First-principles data

tetragonal BCuS2 (I-42d), titanium substitutional on copper, 1 in 10; DFT (PBEsol); total magnetization of the cell 2.926 μB; maximum spin magnetic moment on a single atom 1.434 μB
B20 NiSi (P213); OFR2; calculated electronic band gap 0.0 eV; vs measured: NiSi (Pnma): band gap = 0 eV (a metal, no gap)
orthorhombic AlAs2B2P (Imm2); hybrid DFT (HSE06); calculated electronic band gap 1.3 eV
hexagonal Ga3Mg3Ru2 (P-62m), neutral gallium on the magnesium site, 24-atom cell; MVS; average DOS within approximately ±0.4 eV of the Fermi level 0.456 states/eV per atom
B2 RuV (Pm-3m), zinc substitutional on vanadium, 1 in 16; WC; average DOS within approximately ±0.4 eV of the Fermi level 1.381 states/eV per atom
Y3C2, (11-20) film, about 7 Å thick, with Lu for the outermost Y; rVV10; average DOS within approximately ±0.2 eV of the Fermi level 0.470 states/eV per atom
Ca2CuFeO3S, thin (100)-oriented layer, about 8 Å thick, with Mn for the outermost Fe; DFT (r2SCAN); conduction band minimum below the vacuum level 3.6 eV
tetragonal Ag12InSn3 (P4/mmm), neutral missing silver atom (site 3 of 5), 32-atom cell, from the pure elements; MACE-MPA-0 (machine-learned potential); energy of formation 0.5 eV
tetragonal CuHf4Rh (P4/mmm), (101) facet, 12.2 Å film; DFT (r2SCAN); average DOS within approximately ±0.2 eV of the Fermi level 0.730 states/eV per atom
hexagonal Ga3O9ScY2 (P6_3); DFT (PBEsol); electron effective mass 0.39 mₑ
tetragonal ZrGeO4 (zirconium orthogermanate) (I4_1/a), silver substitutional on germanium, 1 in 4; DFT (r2SCAN); total magnetization of the cell 1 μB; maximum spin magnetic moment on a single atom 0.286 μB
hexagonal Nb3S4 (P6_3/m), aluminum substitutional on niobium, 1 in 12; DFT (LDA) (remark: doubtful: it includes the strain energy of another functional's geometry); ΔE_sub 1.4 eV
rhombohedral Al4Ir2LaPd (R-3m), (10-10) facet, 4.9 Å film; BLYP (remark: doubtful: it includes the strain energy of another functional's geometry); surface energy γ 1.0 J/m^2
trigonal OSc2 (P-3m1); DFT (r2SCAN); average DOS within approximately ±0.2 eV of the Fermi level 0.903 states/eV per atom; average band velocity magnitude at E_F 2.668 10⁵ m/s
F6GaNb, thin (001)-oriented layer, about 13 Å thick (on the ordered crystal's own axes); DFT (PBEsol); calculated E_g^dir 2.881 eV
Mg2ZnO3 (Cmmm); DFT (r2SCAN); lattice constant a 4.228 Å; unit-cell parameter b 12.69 Å; lattice parameter c 4.225 Å
trigonal S4Se6Sn5 (P3m1), indium substitutional on tin (site 4 of 5), 1 in 15; rVV10; ΔE_sub 0.4 eV
zincblende boron nitride, indium substitutional on boron, 1 in 27; hybrid DFT (HSE06); calculated largest eigenvalue gap in the neighborhood of the Fermi level 5.339 eV; calculated HOMO-LUMO gap 5.339 eV; vs measured: undoped BN (zincblende, F-43m): band gap = 6.22 eV
orthorhombic Ag5Pt3 (Cmmm); hybrid DFT (HSE06); calculated electronic band gap 0.0 eV
CdZnSSe (Pmn21), (100) surface, 8.1 Å film; HISS; calculated E_g^dir 3.333 eV; vs measured: Cd0.5Zn0.5S0.5Se0.5 (wurtzite, P63mc): band gap = 2.43 eV (film, 300 K, optical transmission)
D03 Fe3Ge, platinum substitutional on iron (next to 8 Fe), 8.33% Pt; DFT (PBEsol); average DOS within approximately ±0.4 eV of the Fermi level 0.964 states/eV per atom; spin polarisation of the electronic states near the Fermi level -9.29 %; total magnetization of the cell 19.09 μB; maximum spin magnetic moment on a single atom 2.550 μB
Y2IrPd3Ga4 (P-4m2), Ag substituting for Ir, 1 in 4; PET-OMat-S (machine-learned potential); ΔE_sub 1.0 eV
tetragonal As2Sr4Te (I4_1/amd), selenium substitutional on arsenic, 1 in 8; DFT (r2SCAN); ΔE_sub -0.8 eV
tetragonal In2Pt9Zn (P4/mmm), cadmium substitutional on indium, 1 in 4; hybrid DFT (HSE06); ΔE_sub 1.0 eV